Computed values

Formula	Symmetry	Method	Calculated bandgap [eV]	measured
As1 Co1 Hf1	Pnma	HSE06	0.00	-
Sn3 Te4	C2/m	HSE06	0.00	-
KAlMo2O8	P-3m1	HSE06	5.42	-
SbAsSe3	P21/c	r²SCAN	1.59	-
wolframite-type MgWO₄	P2/c	TASK	4.28	band gap 4.06 eV (wolframite, monoclinic)
Bi4 Mg3 Sb2	P1̄	r2SCAN+rVV10	0.00	-
Al1 As7 C8 Ta16	P6̄m2	r²SCAN	0.00	-
scheelite-type KTcO₄	-	HSE06	4.72	-